LaNbO6PbZn (R3)
functional: WC
remark: doubtful
m_h* (harmonic average over directions): 2.093 mₑ

SrHfO3 (Cmcm), +2% uniaxial strain along [100]
functional: DFT-HSE06
calculated direct band gap: 4.954 eV
elastic strain energy: 1.971 meV atom⁻¹
uniaxial stress σ (positive in tension): 1.643 GPa
measured: SrHfO3 (Pnma): band gap 6.1 eV (film, spectroscopic ellipsometry)

Eu-Mg-Zn-Al compound Eu2MgZnAl6 (C222), +3% biaxial strain in the (100) plane
functional: DFT-r2SCAN
atomic volume: 22.4 A^3/atom

lanthanum iridium cobalt silicide LaIrCoSi2 (I-4m2)
functional: rMS-RPBEl
formation energy from the elements: -0.85 eV per atom

titanium ruthenium iron oxide Ti2RuFeO6 (Cm)
functional: MACE-MPA-0 (machine-learned potential)
remark: doubtful: it relaxed to a cell whose proportions differ from the given one's by over 8%
G_VRH: 20.97 GPa
modulus of elasticity (Hill average): 59.02 GPa
Poisson's ratio from the Hill-averaged bulk and shear moduli: 0.407
isotropic aggregate V_P: 5.849 km/s
aggregate shear-wave velocity V_S: 2.317 km/s
Debye temperature from elastic wave velocities: 318.2 K

w-AlN, +1.12% shear strain between [11-20] and [1-100]
functional: HLE17
m_e*: 0.33 mₑ

chromium arsenide CrAs2 (Pnnm), spins up-up-down-down
functional: vdW-DF-cx
near-Fermi-level density of states (DOS, window half-width ≈ 0.4 eV): 0.510 states/eV per atom
highest spin magnetic moment among all atomic sites: 1.894 μ_B
energy relative to the ferromagnetically initialized state: 40.71 meV per Cr atom

HfV3 (P4/nmm)
functional: DFT-HSE06
atomic volume: 15.4 A^3/atom

Sc-Ni-Pd-Zn compound Sc4NiPd2Zn (R-3m)
functional: HISS+SOC
atomic volume: 17.7 A^3/atom

Ba2OS3Sn (Immm)
functional: AM05
softest optical mode frequency at q = 0 (negative if unstable): -97.75 cm-1

La-Ni-Ag compound LaNi4Ag (F-43m)
functional: DFT-r2SCAN
calculated energy gap: 0.00 eV

NiMoO4 (Cmcm), spins parallel
functional: DFT-PBEsol
atomic volume: 12.3 A^3/atom

Hf2SSe5Ti (P3m1), +0.5% biaxial strain in the (0001) plane
functional: HSE06+D3
atomic volume: 24.2 A^3/atom

Ti-Li compound TiLi (P4/nmm)
functional: PET-MAD-S 1.6 (machine-learned potential)
atomic volume: 18.6 A^3/atom

vacancy-ordered double perovskite Rb2SnCl6 (Fm-3m)
functional: DFT-r2SCAN
G_VRH: 8.42 GPa
modulus of elasticity (Hill average): 21.32 GPa
elastic tensor component C11: 23.13 GPa
elastic tensor component C12: 11.12 GPa
elastic tensor component C44: 10.57 GPa

zirconium tungsten titanium carbide Zr2WTi2C5 (R-3m), at 4 GPa
functional: DFT-r2SCAN
atomic volume: 11.1 A^3/atom